Relaxed structures from a DFT study of Be on Bi's site in SrBi2Ta2O9 (Cmc21)

They can include metastable forms and reference structures, such as a clean host or a free molecule. Learned potentials proposed many of the starting structures, and made any amorphous part.

A periodic cell (BeBi15O72Sr8Ta16, charge -1), relaxed in r2SCAN with forces of up to 0.29 eV/Å left:
112
Lattice="0 0 -11.1166 0 11.1055 -5.5583 12.5713 -2.7764 0" pbc="T T T"
O 10.413 8.422 -15.495
O 1.651 8.374 -15.383
O 6.207 8.463 -15.127
O 12.522 3.916 -14.085
O 8.591 4.576 -14.067
Ta 10.437 4.191 -13.99
Ta 2.043 6.951 -13.988
Sr 12.555 6.992 -13.976
O 3.891 7.347 -14.049
Bi 7.482 6.728 -13.548
Bi 4.898 9.489 -13.492
Bi 5.055 3.762 -13.252
O 10.437 2.709 -12.713
O 1.978 5.512 -12.672
O 10.47 8.241 -12.717
O 1.741 2.758 -12.581
O 10.847 5.495 -12.58
O 1.631 8.289 -12.603
O 6.195 8.171 -12.353
O 6.311 5.399 -12.294
O 6.372 2.431 -12.204
O 3.892 9.336 -11.365
O 3.947 4.023 -11.261
O 8.61 6.642 -11.269
O 12.549 7.182 -11.282
Sr 12.538 -1.337 -11.167
Ta 10.362 1.416 -11.186
O 12.476 1.56 -11.246
Sr 12.541 4.118 -11.181
Ta 2.104 4.168 -11.184
Ta 10.477 6.934 -11.2
Ta 2.038 9.703 -11.206
O 8.45 1.302 -11.15
Bi 7.475 -1.298 -10.77
Be 6.746 1.653 -10.723
Bi 7.714 4.442 -10.696
Bi 5.018 7.033 -10.733
O 2.094 0.051 -9.869
O 10.441 2.897 -9.926
O 1.988 5.62 -9.893
O 10.529 8.41 -9.933
O 10.725 0.076 -9.802
O 6.44 0.322 -9.832
O 1.743 2.821 -9.8
O 10.874 5.612 -9.813
O 1.656 8.367 -9.816
O 6.615 2.834 -9.581
O 6.31 5.643 -9.561
O 6.244 8.408 -9.556
O 12.518 -1.581 -8.519
O 12.522 3.917 -8.458
O 8.646 4.648 -8.516
O 3.914 7.274 -8.534
Ta 10.438 -1.376 -8.411
O 8.567 -1.084 -8.444
Ta 2.147 1.42 -8.41
Sr 12.54 1.38 -8.412
Ta 10.488 4.189 -8.39
Ta 2.071 6.965 -8.403
Sr 12.557 6.989 -8.387
O 3.941 1.769 -8.21
Bi 5.126 3.796 -8.143
Bi 7.579 1.11 -8.003
Bi 5.034 9.539 -7.975
Bi 7.524 6.741 -7.92
O 10.391 8.241 -7.171
O 2.026 -0.055 -7.119
O 10.38 2.693 -7.15
O 2.056 5.503 -7.116
O 10.831 -0.048 -7.023
O 1.61 2.749 -7.032
O 10.882 5.509 -7.01
O 1.65 8.299 -7.041
O 6.226 -0.133 -6.846
O 6.353 2.641 -6.772
O 6.242 5.401 -6.789
O 6.226 8.168 -6.735
O 3.922 3.759 -5.797
O 3.902 9.287 -5.762
O 8.611 0.922 -5.669
O 12.524 1.648 -5.692
Ta 2.099 4.136 -5.657
O 8.603 6.55 -5.749
O 12.533 7.231 -5.704
Sr 12.555 -1.387 -5.632
Ta 10.444 1.373 -5.625
Sr 12.561 4.152 -5.613
Ta 10.454 6.947 -5.64
Ta 2.093 9.733 -5.632
Bi 5.015 1.574 -5.276
Bi 7.509 -1.273 -5.25
Bi 7.483 4.333 -5.193
Bi 4.969 7.075 -5.206
O 10.381 2.866 -4.371
O 2.029 0.049 -4.329
O 1.674 2.812 -4.254
O 2.106 5.606 -4.345
O 10.886 0.066 -4.229
O 10.846 5.621 -4.247
O 6.233 0.064 -4.084
O 6.308 2.797 -3.981
O 6.245 5.673 -4.006
O 8.605 -1.07 -3.149
O 3.936 1.704 -2.992
Ta 10.44 -1.376 -2.877
Ta 2.1 1.407 -2.855
O 12.528 -1.565 -2.835
Sr 12.546 1.39 -2.815
Bi 7.512 1.154 -2.593
O 2.072 -0.059 -1.568
O 6.468 -0.298 -1.396
O 10.641 -0.043 -1.44

A periodic cell (BeBi15O72Sr8Ta16, charge -1), relaxed in r2SCAN with forces of up to 0.31 eV/Å left:
112
Lattice="0 0 -11.1166 0 11.1055 -5.5583 12.5713 -2.7764 0" pbc="T T T"
O 10.429 8.411 -15.512
O 1.679 8.386 -15.401
O 6.221 8.505 -15.148
O 12.547 3.926 -14.117
O 8.606 4.57 -14.064
O 3.913 7.357 -14.057
Ta 10.452 4.192 -14.014
Ta 2.066 6.953 -14.01
Sr 12.564 6.982 -14
Bi 7.506 6.722 -13.557
Bi 4.925 9.487 -13.516
Bi 5.027 3.788 -13.277
O 10.487 2.714 -12.737
O 2.03 5.481 -12.738
O 10.442 8.253 -12.736
O 1.74 2.732 -12.605
O 10.873 5.51 -12.619
O 1.644 8.272 -12.617
O 6.229 8.184 -12.365
O 6.314 5.392 -12.316
O 6.259 2.402 -12.136
O 8.625 1.009 -11.407
O 3.912 9.318 -11.375
O 12.545 1.6 -11.277
O 3.954 3.994 -11.28
O 8.617 6.584 -11.295
O 12.556 7.187 -11.294
Sr 0.009 1.401 -11.181
Ta 10.463 1.386 -11.236
Sr 12.555 4.137 -11.21
Ta 2.11 4.165 -11.209
Ta 10.475 6.936 -11.231
Ta 2.062 9.706 -11.235
Bi 7.495 -1.188 -10.806
Bi 5.024 7.058 -10.757
Bi 7.666 4.431 -10.685
Be 6.234 1.764 -10.633
O 10.406 2.856 -9.955
O 2.028 5.642 -9.95
O 10.492 8.403 -9.954
O 2.107 0.072 -9.927
O 6.382 0.397 -9.863
O 10.872 5.596 -9.85
O 10.83 0.059 -9.84
O 1.745 2.828 -9.817
O 1.672 8.38 -9.835
O 6.446 2.894 -9.559
O 6.305 5.673 -9.563
O 6.264 8.423 -9.578
O 3.927 7.268 -8.565
O 12.533 -1.606 -8.526
O 8.599 -0.989 -8.533
O 12.529 3.913 -8.513
O 8.637 4.609 -8.547
Ta 10.455 -1.365 -8.445
Ta 2.156 1.417 -8.435
Sr 12.563 1.381 -8.424
Ta 10.487 4.18 -8.433
Ta 2.084 6.961 -8.44
Sr 12.56 6.965 -8.419
O 3.946 1.785 -8.245
Bi 5.046 3.869 -8.056
Bi 7.553 1.179 -8.013
Bi 5.005 9.529 -8.015
Bi 7.525 6.76 -7.936
O 2.053 -0.09 -7.178
O 10.411 2.696 -7.175
O 2.072 5.474 -7.181
O 10.43 8.254 -7.187
O 10.856 -0.043 -7.054
O 10.874 5.505 -7.052
O 1.665 8.278 -7.062
O 1.627 2.732 -7.047
O 6.26 -0.13 -6.877
O 6.331 2.673 -6.761
O 6.255 5.419 -6.786
O 6.224 8.168 -6.787
O 3.928 3.775 -5.812
O 8.613 6.562 -5.773
O 3.916 9.296 -5.797
Sr 12.564 -1.394 -5.66
O 8.618 0.955 -5.736
Ta 10.454 1.376 -5.658
O 12.545 1.661 -5.72
Ta 2.094 4.146 -5.679
Ta 10.457 6.946 -5.669
O 12.55 7.204 -5.734
Ta 2.104 9.729 -5.66
Sr 12.565 4.167 -5.638
Bi 7.517 -1.233 -5.258
Bi 5.014 1.584 -5.225
Bi 7.477 4.325 -5.196
Bi 4.994 7.111 -5.217
O 2.096 0.067 -4.395
O 10.399 2.86 -4.392
O 2.121 5.632 -4.398
O 10.902 0.058 -4.279
O 1.69 2.828 -4.277
O 10.851 5.611 -4.282
O 6.25 0.075 -4.087
O 6.292 2.841 -3.968
O 6.263 5.695 -4.015
O 8.642 -0.995 -3.086
O 3.944 1.72 -3.022
Ta 10.479 -1.367 -2.901
O 0.002 1.155 -2.949
Ta 2.097 1.398 -2.886
Sr 0.004 4.179 -2.861
Bi 7.534 1.148 -2.478
O 2.082 -0.084 -1.623
O 10.867 -0.058 -1.505
O 6.392 -0.296 -1.405

A periodic cell (BeBi35O162Sr18Ta36, charge -1), relaxed in r2SCAN:
252
Lattice="12.5713 8.3291 0 12.5713 -8.3291 0 0 0 -16.6749" pbc="T T T"
Bi 7.374 4.144 -16.36
Bi 17.612 -1.245 -16.333
Bi 7.435 -1.05 -16.311
Bi 20.105 1.578 -16.331
Bi 17.588 4.385 -16.304
O 10.417 -2.687 -15.512
O 14.643 -2.698 -15.503
O 2.033 0.033 -15.513
O 23.067 0.085 -15.52
O 14.688 2.848 -15.52
O 10.451 2.868 -15.516
O 10.882 -5.498 -15.396
O 14.316 -5.501 -15.409
O 10.85 0.057 -15.396
O 14.263 0.052 -15.402
O 10.851 5.611 -15.39
O 14.253 5.589 -15.416
O 18.78 -2.763 -15.08
O 6.272 -2.634 -15.102
O 18.883 0.061 -15.127
Be 5.355 1.504 -15.082
O 18.85 2.873 -15.113
O 6.168 0.175 -15.032
O 6.205 2.814 -15.029
O 4.022 1.594 -14.284
O 12.625 -7.15 -14.061
O 12.562 -1.632 -14.071
O 16.512 -1.009 -14.099
Ta 2.136 1.385 -14.057
O 21.204 1.769 -14.105
O 12.582 3.92 -14.075
O 16.511 4.569 -14.118
Ta 10.472 -6.919 -14.022
Sr 12.607 -4.164 -13.996
Ta 10.46 -1.373 -14.004
Ta 14.667 -1.372 -14.011
O 8.622 -0.947 -14.001
Sr 12.569 1.405 -14
Ta 10.448 4.188 -14.005
Ta 14.665 4.181 -14.018
O 8.617 4.543 -13.973
Sr 12.586 6.966 -14.006
Bi 20.131 -1.599 -13.559
Bi 7.533 -4.332 -13.53
Bi 17.646 -4.267 -13.534
Bi 5.035 -1.536 -13.525
Bi 17.628 1.187 -13.548
Bi 7.668 1.203 -13.379
O 23.06 -0.075 -12.756
O 10.458 -2.857 -12.741
O 14.704 -2.847 -12.729
O 2.162 -0.068 -12.742
O 10.463 2.684 -12.746
O 14.693 2.701 -12.738
O 10.883 -5.609 -12.627
O 14.413 -5.608 -12.643
O 10.9 -0.05 -12.612
O 14.257 -0.043 -12.62
O 10.912 5.505 -12.621
O 14.282 5.513 -12.626
O 6.303 -2.865 -12.324
O 18.848 -2.86 -12.335
O 6.291 -0.083 -12.29
O 18.894 -0.101 -12.342
O 6.307 2.698 -12.292
O 18.845 2.684 -12.34
O 21.212 -1.768 -11.379
O 8.635 -4.553 -11.344
O 12.588 -3.953 -11.338
O 3.958 -1.78 -11.289
O 8.645 1.01 -11.326
O 16.531 1.001 -11.337
O 12.571 1.65 -11.299
O 12.589 7.203 -11.308
Sr 12.605 -6.935 -11.238
O 16.557 -4.505 -11.204
Ta 10.485 -4.182 -11.243
Ta 14.713 -4.176 -11.227
Ta 2.115 -1.392 -11.236
Sr 12.583 -1.42 -11.218
Ta 10.527 1.382 -11.226
Ta 14.691 1.376 -11.239
Sr 12.588 4.171 -11.222
Ta 10.486 6.934 -11.248
Bi 17.615 -1.207 -10.751
Bi 20.116 1.572 -10.752
Bi 17.595 4.343 -10.752
Bi 7.538 -1.242 -10.727
Bi 5.043 1.583 -10.732
Bi 7.551 4.337 -10.741
O 10.484 -2.701 -9.969
O 14.66 -2.69 -9.962
O 2.126 0.086 -9.961
O 23.032 0.083 -9.972
O 10.463 2.862 -9.965
O 14.692 2.856 -9.967
O 10.888 -5.499 -9.848
O 14.267 -5.5 -9.846
O 10.888 0.056 -9.837
O 14.264 0.062 -9.846
O 10.88 5.616 -9.848
O 14.265 5.61 -9.845
O 18.853 -2.679 -9.561
O 18.876 0.1 -9.554
O 18.846 2.875 -9.559
O 6.296 -2.688 -9.548
O 6.274 0.088 -9.542
O 6.328 2.862 -9.529
O 8.629 -1.022 -8.56
O 16.519 -1.004 -8.57
O 21.203 1.778 -8.565
O 16.52 4.545 -8.563
O 8.63 4.555 -8.561
O 12.578 -7.185 -8.531
Ta 10.479 -6.926 -8.466
Ta 14.675 -6.923 -8.455
O 12.574 -1.628 -8.52
Ta 10.478 -1.38 -8.454
Ta 14.671 -1.372 -8.457
O 3.952 1.783 -8.542
O 12.571 3.924 -8.531
Ta 10.479 4.186 -8.456
Ta 14.673 4.183 -8.46
Sr 12.579 -4.152 -8.437
Sr 12.579 1.403 -8.423
Sr 12.577 6.958 -8.438
Bi 7.538 -4.339 -7.963
Bi 17.6 -4.331 -7.975
Bi 5.03 -1.555 -7.963
Bi 20.116 -1.558 -7.953
Bi 7.539 1.221 -7.972
Bi 17.603 1.213 -7.962
O 10.461 -2.858 -7.189
O 14.691 -2.849 -7.186
O 2.12 -0.075 -7.184
O 23.036 -0.075 -7.191
O 10.454 2.703 -7.19
O 14.68 2.7 -7.191
O 10.883 -5.607 -7.07
O 14.268 -5.603 -7.064
O 10.869 -0.055 -7.065
O 14.267 -0.051 -7.065
O 10.88 5.504 -7.066
O 14.273 5.501 -7.065
O 6.294 -2.871 -6.777
O 18.84 -2.865 -6.773
O 6.264 -0.082 -6.781
O 18.864 -0.099 -6.772
O 6.303 2.692 -6.785
O 18.845 2.678 -6.777
O 8.627 -4.55 -5.781
O 16.518 -4.538 -5.79
O 12.575 -3.917 -5.76
O 3.947 -1.766 -5.772
O 21.198 -1.751 -5.795
O 8.617 1.006 -5.782
O 16.516 1.017 -5.783
O 12.563 1.635 -5.754
O 12.576 7.189 -5.755
Sr 12.576 -6.947 -5.651
Ta 10.477 -4.18 -5.679
Ta 14.671 -4.172 -5.674
Sr 12.565 -1.395 -5.652
Ta 10.464 1.379 -5.679
Ta 14.67 1.38 -5.68
Sr 12.57 4.157 -5.654
Ta 10.472 6.937 -5.679
Ta 14.669 6.932 -5.674
Bi 7.542 -1.206 -5.173
Bi 17.608 -1.226 -5.17
Bi 5.018 1.554 -5.215
Bi 20.113 1.569 -5.176
Bi 7.527 4.324 -5.176
Bi 17.596 4.347 -5.175
O 10.472 -2.704 -4.411
O 14.683 -2.69 -4.407
O 2.108 0.084 -4.404
O 23.043 0.083 -4.407
O 10.442 2.861 -4.412
O 14.669 2.86 -4.415
O 10.883 -5.498 -4.29
O 14.265 -5.49 -4.284
O 10.861 0.064 -4.286
O 14.265 0.065 -4.287
O 10.87 5.613 -4.288
O 14.265 5.61 -4.285
O 6.293 -2.677 -3.985
O 18.849 -2.68 -3.993
O 6.242 0.089 -4.009
O 18.86 0.107 -3.996
O 6.303 2.834 -4.03
O 18.847 2.882 -3.995
O 8.619 -1.054 -3.052
O 12.578 -7.174 -2.959
O 12.555 -1.61 -2.993
O 16.508 -1.009 -2.979
O 3.949 1.778 -3.035
O 21.198 1.777 -3.009
O 12.556 3.917 -2.981
O 16.514 4.511 -3.012
O 8.62 4.555 -2.998
Ta 10.473 -6.92 -2.892
Ta 14.681 -6.923 -2.893
Sr 12.568 -4.144 -2.865
Ta 10.459 -1.374 -2.902
Ta 14.654 -1.366 -2.897
Sr 12.557 1.398 -2.873
Ta 10.47 4.18 -2.901
Ta 14.67 4.174 -2.901
Sr 12.566 6.958 -2.873
Bi 17.562 -4.358 -2.364
Bi 7.532 -4.309 -2.395
Bi 20.128 -1.57 -2.377
Bi 5.04 -1.508 -2.41
Bi 17.598 1.222 -2.416
Bi 7.487 1.291 -2.405
O 10.451 -2.851 -1.624
O 14.592 -2.827 -1.626
O 2.115 -0.079 -1.628
O 23.029 -0.071 -1.63
O 10.451 2.702 -1.626
O 14.666 2.697 -1.628
O 10.872 -5.603 -1.507
O 14.29 -5.589 -1.506
O 10.838 -0.051 -1.5
O 14.245 -0.043 -1.508
O 10.862 5.499 -1.507
O 14.254 5.491 -1.518
O 6.287 -0.107 -1.282
O 6.384 2.81 -1.271
O 6.296 -2.854 -1.206
O 18.821 -2.827 -1.178
O 18.864 -0.08 -1.22
O 18.842 2.685 -1.225
O 16.534 -4.323 -0.286
O 8.629 -4.579 -0.229
O 12.539 -3.924 -0.174
O 3.933 -1.814 -0.217
O 21.192 -1.728 -0.242
O 16.509 0.998 -0.231
O 8.597 1.065 -0.191
O 12.555 1.634 -0.18
O 12.562 7.167 -0.218
Sr 12.582 -6.951 -0.103
Ta 10.478 -4.166 -0.111
Ta 14.704 -4.166 -0.123
Sr 12.564 -1.401 -0.093
Ta 10.46 1.386 -0.112
Ta 14.67 1.376 -0.119
Sr 12.558 4.158 -0.09
Ta 10.46 6.927 -0.121
Ta 14.665 6.919 -0.131

A periodic cell (BeBi35O162Sr18Ta36, charge +1), relaxed in r2SCAN:
252
Lattice="12.5713 8.3291 0 12.5713 -8.3291 0 0 0 -16.6749" pbc="T T T"
O 6.127 0.269 -16.492
Bi 7.746 -1.424 -16.361
Be 6.202 1.882 -16.443
Bi 17.644 -1.248 -16.332
Bi 20.132 1.57 -16.265
Bi 7.699 4.442 -16.276
Bi 17.634 4.358 -16.3
O 10.405 -2.665 -15.576
O 14.639 -2.704 -15.5
O 2.131 0.044 -15.484
O 23.003 0.08 -15.525
O 14.725 2.838 -15.507
O 10.453 2.862 -15.534
O 10.827 -5.491 -15.394
O 14.354 -5.513 -15.383
O 14.261 0.035 -15.398
O 10.897 0.064 -15.406
O 10.911 5.603 -15.398
O 14.262 5.587 -15.404
O 6.336 -2.579 -15.17
O 6.44 2.681 -15.157
O 18.887 -2.714 -15.116
O 18.877 0.088 -15.115
O 18.863 2.879 -15.081
O 8.593 -0.985 -14.297
O 12.539 -7.165 -14.111
O 12.509 -1.642 -14.072
O 16.526 -1.017 -14.096
O 21.192 1.779 -14.076
O 12.581 3.894 -14.081
O 8.656 4.577 -14.114
O 16.535 4.584 -14.091
Ta 10.496 -6.942 -14.002
Sr 12.586 -4.182 -14.005
Ta 10.485 -1.386 -14.025
Ta 14.698 -1.38 -14.016
Ta 2.18 1.398 -14.008
Sr 12.572 1.381 -13.999
Ta 10.513 4.174 -14.011
Ta 14.68 4.172 -14.015
Sr 12.595 6.97 -13.992
O 3.98 1.748 -13.816
Bi 17.668 -4.551 -13.681
Bi 7.612 -4.399 -13.461
Bi 20.116 -1.586 -13.493
Bi 17.623 1.207 -13.542
Bi 4.983 -1.626 -13.435
Bi 7.725 1.266 -13.338
O 10.378 -2.871 -12.774
O 10.427 2.688 -12.756
O 14.654 -2.848 -12.735
O 2.052 -0.085 -12.735
O 23.049 -0.094 -12.734
O 14.691 2.695 -12.735
O 10.871 -5.611 -12.616
O 14.219 -5.606 -12.629
O 10.785 -0.066 -12.627
O 14.252 -0.054 -12.629
O 10.898 5.49 -12.611
O 14.265 5.49 -12.627
O 6.34 -0.113 -12.45
O 6.29 -2.91 -12.313
O 18.838 -2.883 -12.315
O 18.867 -0.102 -12.323
O 18.859 2.65 -12.306
O 6.402 2.7 -12.313
O 16.519 -4.594 -11.372
O 3.953 -1.761 -11.406
O 8.622 -4.579 -11.339
Ta 14.69 -4.204 -11.26
O 12.539 -3.914 -11.312
O 21.198 -1.768 -11.323
O 16.53 1.004 -11.33
O 8.617 1.069 -11.335
O 12.537 1.625 -11.339
O 12.584 7.164 -11.274
Sr 12.573 -6.959 -11.223
Ta 10.486 -4.182 -11.234
Sr 12.572 -1.412 -11.219
Ta 10.53 1.39 -11.207
Ta 14.703 1.357 -11.24
Sr 12.594 4.158 -11.194
Ta 10.472 6.915 -11.226
Ta 14.649 6.928 -11.235
Bi 17.62 -1.279 -10.776
Bi 7.52 4.323 -10.773
Bi 7.535 -1.266 -10.701
Bi 20.121 1.504 -10.737
Bi 5.006 1.565 -10.727
Bi 17.62 4.27 -10.722
O 10.439 -2.685 -9.985
O 14.688 -2.722 -9.965
O 2.137 0.061 -9.961
O 23.035 0.072 -9.963
O 14.667 2.829 -9.962
O 10.467 2.865 -9.962
O 14.261 -5.508 -9.857
O 14.255 0.042 -9.857
O 10.862 -5.502 -9.834
O 10.863 0.059 -9.839
O 10.873 5.599 -9.831
O 14.307 5.593 -9.847
O 18.875 0.047 -9.555
O 6.261 0.068 -9.568
O 6.292 2.864 -9.554
O 6.307 -2.717 -9.548
O 18.835 -2.711 -9.537
O 18.857 2.827 -9.545
O 8.618 -1.029 -8.571
O 16.518 -1.014 -8.555
O 3.953 1.764 -8.61
O 12.588 -7.197 -8.538
Ta 10.477 -6.938 -8.452
Ta 14.665 -6.933 -8.458
O 12.563 -1.643 -8.535
Ta 14.675 -1.396 -8.465
O 21.195 1.742 -8.526
O 12.588 3.92 -8.523
O 8.626 4.543 -8.499
O 16.536 4.508 -8.547
Sr 12.585 -4.166 -8.436
Ta 10.475 -1.395 -8.449
Sr 12.588 1.391 -8.41
Ta 10.466 4.179 -8.439
Ta 14.678 4.161 -8.449
Sr 12.585 6.936 -8.429
Bi 7.567 -4.381 -7.958
Bi 17.609 -4.35 -7.958
Bi 20.118 -1.59 -7.967
Bi 17.592 1.161 -7.971
Bi 5.027 -1.587 -7.942
Bi 7.533 1.19 -7.946
O 10.455 -2.878 -7.198
O 14.69 -2.862 -7.177
O 2.133 -0.076 -7.181
O 23.051 -0.092 -7.183
O 10.474 2.682 -7.19
O 14.693 2.688 -7.177
O 10.893 -5.623 -7.063
O 14.286 -5.613 -7.069
O 10.869 -0.067 -7.066
O 14.276 -0.064 -7.072
O 10.898 5.49 -7.054
O 14.291 5.495 -7.069
O 6.3 -2.916 -6.777
O 18.84 -2.88 -6.761
O 6.281 -0.13 -6.758
O 18.875 -0.114 -6.763
O 6.305 2.673 -6.765
O 18.839 2.664 -6.765
O 8.634 -4.581 -5.789
O 16.528 -4.579 -5.755
O 3.962 -1.785 -5.779
O 21.211 -1.784 -5.771
O 8.625 0.999 -5.765
O 16.532 0.988 -5.786
Ta 10.481 -4.192 -5.672
Ta 14.681 -4.189 -5.666
O 12.576 -3.932 -5.745
Sr 12.584 -1.407 -5.657
Ta 10.478 1.368 -5.677
Ta 14.687 1.36 -5.672
O 12.583 1.62 -5.743
Sr 12.591 4.143 -5.659
Ta 10.486 6.918 -5.677
Ta 14.682 6.922 -5.674
O 12.592 7.178 -5.748
Sr 12.583 -6.958 -5.648
Bi 17.622 4.276 -5.251
Bi 17.608 -1.253 -5.178
Bi 20.11 1.519 -5.201
Bi 7.552 4.322 -5.19
Bi 7.544 -1.239 -5.147
Bi 5.038 1.564 -5.135
O 10.441 -2.7 -4.423
O 14.703 -2.713 -4.398
O 2.123 0.068 -4.392
O 23.05 0.069 -4.402
O 14.722 2.844 -4.397
O 10.464 2.852 -4.412
O 10.878 -5.506 -4.277
O 14.262 -5.512 -4.282
O 14.289 0.04 -4.285
O 10.882 0.052 -4.29
O 10.897 5.599 -4.282
O 14.287 5.598 -4.288
O 6.279 -2.729 -4.019
O 18.869 -2.688 -4.001
O 18.884 0.055 -3.981
O 6.367 2.822 -3.961
O 18.837 2.83 -4.008
O 6.305 0.076 -3.931
O 12.572 -1.641 -3.005
O 8.641 -0.991 -2.99
O 16.531 -1.039 -2.971
O 3.951 1.777 -3.029
O 21.196 1.754 -3.004
O 12.598 3.901 -2.983
O 8.635 4.525 -2.997
O 12.578 -7.177 -2.943
Ta 10.475 -6.942 -2.897
Sr 12.582 -4.168 -2.862
Ta 10.496 -1.383 -2.904
Ta 14.677 -1.388 -2.892
Ta 2.113 1.393 -2.886
Sr 12.582 1.383 -2.881
Ta 10.482 4.176 -2.899
Ta 14.647 4.167 -2.886
O 16.517 4.588 -2.939
Sr 12.583 6.956 -2.879
Bi 20.114 -1.572 -2.454
Bi 7.628 1.267 -2.511
Bi 7.554 -4.396 -2.435
Bi 4.926 -1.726 -2.45
Bi 17.606 1.185 -2.391
Bi 17.624 -4.406 -2.259
O 10.479 -2.867 -1.646
O 14.622 -2.847 -1.609
O 2.116 -0.088 -1.617
O 23.016 -0.098 -1.629
O 10.493 2.694 -1.638
O 14.712 2.695 -1.616
O 10.853 -5.622 -1.498
O 14.309 -5.599 -1.492
O 10.912 -0.067 -1.511
O 14.265 -0.058 -1.511
O 10.89 5.492 -1.507
O 14.229 5.498 -1.512
O 6.311 -2.892 -1.249
O 18.902 -2.885 -1.205
O 6.309 -0.094 -1.247
O 18.891 -0.125 -1.216
O 6.36 2.58 -1.152
O 18.854 2.658 -1.212
O 3.919 -1.883 -0.28
O 8.665 0.974 -0.281
O 8.602 -4.49 -0.23
O 16.559 -4.369 -0.232
O 12.556 -3.962 -0.153
O 21.221 -1.819 -0.157
O 16.523 0.959 -0.227
O 12.599 1.639 -0.187
O 12.573 7.2 -0.175
Sr 12.595 -6.931 -0.077
Ta 10.478 -4.19 -0.123
Ta 14.715 -4.184 -0.109
Sr 12.583 -1.426 -0.099
Ta 10.488 1.367 -0.124
Ta 14.677 1.362 -0.116
Sr 12.577 4.146 -0.096
Ta 10.504 6.934 -0.112
Ta 14.678 6.928 -0.11
